DFT results

Calculations on Au8Zn2Sn in C2/m with SevenNet-l3i5 (machine-learned potential) yield a volume of 18.1 Å³ per atom.

Calculations on Mn₂Fe₃Ni₃ in P4mm, no. 99 with MACE-MPA-0 (machine-learned potential) yield a volume of 11.6 Å³ per atom.

With r2SCAN+SOC, we obtain for Zr₆RuSi₂ in P-62m, no. 189 a volume of 19.7 Å³ per atom.

Calculations on Y₃CuZn₂ in P4/mmm, no. 123 with r²SCAN yield a volume of 22.0 Å³ per atom.

Calculations on Zr₃Co₄Si₄ in Immm, no. 71 with r²SCAN yield a volume of 13.9 Å³ per atom.

With r²SCAN, we obtain for Ti₂NbSi₂ in P4/mbm, no. 127 a volume of 15.4 Å³ per atom.

Calculations on La₆Ag₃Au in Amm2, no. 38 with r²SCAN yield a volume of 29.3 Å³ per atom.

With GGA-PBEsol, we obtain for HfZr₃Pd₄Ge₄ in Cm, no. 8 a volume of 17.2 Å³ per atom.

Calculations on Li3PdGa2Al3 in P-62m with HSE yield a volume of 15.5 Å³ per atom.

Calculations on Sr₄MoWO₈ in Cmmm, no. 65 with GGA-PBEsol (remark: doubtful) yield a volume of 13.9 Å³ per atom.

With PET-MAD-S 1.6 (machine-learned potential), we obtain for SrPdGe₃ in Fmm2, no. 42 a volume of 20.7 Å³ per atom.

Calculations on Na6AsBi in P-6m2 with r²SCAN yield a volume of 27.7 Å³ per atom.

Calculations on Sr₃Mn₂NiO₉ in P-3m1, no. 164 with r²SCAN yield a volume of 11.0 Å³ per atom.

Calculations on Y₃ZnGa₂ in P4/mmm, no. 123 with SevenNet-l3i5 (machine-learned potential) yield a volume of 23.0 Å³ per atom.

With r2SCAN+D3(BJ), we obtain for NbW₃S₇Se in Cm, no. 8 a volume of 18.5 Å³ per atom.

With DFT-LDA, we obtain for Ca₂IrRhZn₄ in Amm2, no. 38 a volume of 17.1 Å³ per atom.

With GGA-PBEsol, we obtain for Hf₂ZrNi₄Ge₂Si₂ in Imm2, no. 44 a volume of 14.1 Å³ per atom.

With r2SCAN+rVV10, we obtain for WCo₂Ni in I4/mmm, no. 139 a volume of 11.3 Å³ per atom.

Calculations on HfCu2Si2 in I4/mmm with r²SCAN yield a volume of 14.0 Å³ per atom.

With GGA-PBEsol, we obtain for BaSbP₂ in C2/m, no. 12 a volume of 26.5 Å³ per atom.

Experiment gives LaNbO4 (C2/c) a volume of 13.95 Å³/atom (diffraction). With r²SCAN, we obtain for LaNbO₄ in P2/c, no. 13 a volume of 13.8 Å³ per atom.

Calculations on Ca₂AsH in P4/nmm, no. 129 with MACE-MPA-0 (machine-learned potential) yield a volume of 19.9 Å³ per atom.

With GGA-PBEsol, we obtain for V-phase Sc₂AlSi₂ a volume of 17.0 Å³ per atom.

Calculations on Ni5Cu in P4/mmm with GGA-PBEsol yield a volume of 10.5 Å³ per atom.